DFT results

1. NbCd (Pmma, no. 51), +1% isotropic strain within the (001) plane: DFT-PBEsol volume 18.7 Å³/atom
2. ScB2N3 (Cm, no. 8), +1% isotropic strain within the (001) plane: DFT-PBE volume 8.9 Å³/atom
3. GaSe, sheet, +4% biaxial strain in its plane: DFT-HSE06 ionization energy 6.20 eV
4. LiMgAuSn (F-43m, no. 216): DFT-PBE (remark: without LO-TO splitting) top optical phonon 335 cm-1
5. Li2TlAl (Fm-3m, no. 225): DFT-PBE energy of formation -0.13 eV/atom
6. GeSi2N4 (P21/m), at 15 GPa: DFT-PBEsol mean electron mass 0.49 m_e
7. LuTiFe11C (Imm2, no. 44): DFT-PBE calculated gap between filled and empty bands at the mesh's k-points, which can be wider than the band gap (0 if under 0.1 eV) 0.00 eV
8. GaC (P63/mmc, no. 194): PET-OMAD-S (machine-learned potential) (remark: without LO-TO splitting) top optical phonon 607 cm-1
9. LuInGa2O6 (R3, no. 146), -1.6% isotropic strain within the (0001) plane: DFT-PBEsol energy relative to the unstrained cell 7.120 meV/atom, mean in-plane stress, positive in tension -6.147 GPa
10. CuAg7O4 (R-3m, no. 166): mBJ calculated band gap 0.60 eV
11. B4P2AsSb (R3m, no. 160): PET-OMat-S (machine-learned potential) elastic constant C44 103.9 GPa, Poisson's ratio (Hill average) 0.165, Vickers hardness (empirical estimate) 16.90 GPa, longitudinal speed of sound in a polycrystal 7.864 km/s, transverse speed of sound in a polycrystal 4.984 km/s, elastic Debye temperature 678.6 K
12. Sr2HfZrO6 (P4/mmm), at 10 GPa: DFT-PBEsol lattice constant a 5.712 Å, lattice constant c 4.039 Å, density 6.818 g/cm³, mean distance to the nearest neighbour 2.182 Å
13. monoclinic indium germanate, +2% axial strain in the [010] direction: rev-vdW-DF2 mean electron mass 0.23 m_e
14. ordered Ga0.875Al0.125P0.375As0.625 (Cm, no. 8), -3% axial strain in the [001] direction: HSE06@PBE calculated smallest direct gap 1.417 eV
15. ordered In0.5Sc0.5N (P3m1, no. 156), +2% isotropic strain within the (0001) plane: GW (G0W0 from PBE) calculated smallest direct gap 1.939 eV
16. magnesium orthosilicate (Fd-3m, no. 227), shear strain of +5.4% between the [001] and [110] directions: DFT-PBE (remark: without LO-TO splitting) top optical phonon 801 cm-1; vs experiment: unstrained Mg2SiO4 (Fd-3m): highest zone-centre phonon = 834 cm⁻¹ (Raman)
17. ordered Ge0.125Si0.875 (Amm2, no. 38), ε_biax = +1% in the (100) plane, all other strains zero: rSCAN hole mass (harmonic mean over directions) 0.194 m_e
18. ordered Ge0.5Si2.5N4 (Pm, no. 6), -2% isotropic strain within the (010) plane: DFT-PBEsol calculated smallest direct gap 4.031 eV
19. AgCu5Sb2 (Amm2, no. 38), +2% isotropic strain within the (001) plane: PET-OMat-S (machine-learned potential) energy relative to the unstrained cell 0.846 meV/atom, mean in-plane stress, positive in tension -0.605 GPa
20. CdGeSe2 (P4mm, no. 99): rVV10 energy of formation -0.09 eV/atom
21. SrAl2TiO6 (I-42m, no. 121): DFT-PBEsol hole mass (harmonic mean over directions) 1.008 m_e
22. Cd2In2O5, two-dimensional (2D) nanosheet: DFT-PBEsol lattice constant a 3.313 Å, mean distance to the nearest neighbour 2.226 Å, height between the outermost atoms 9.950 Å
23. Hf3S4Se2 (Cm), +0.5% biaxial strain in the (010) plane: PBE+D3(BJ) hole mass (harmonic mean over directions) 0.302 m_e, energy relative to the unstrained cell 0.259 meV/atom, mean in-plane stress, positive in tension 0.460 GPa
24. MnCo3 (R-3m, no. 166), -0.5% isotropic strain within the (0001) plane: revPBE net moment 2.01 μB/atom; vs experiment: unstrained Co0.75Mn0.25 (alloy, Fm-3m): saturation moment per atom = 0.5 μB (magnetisation)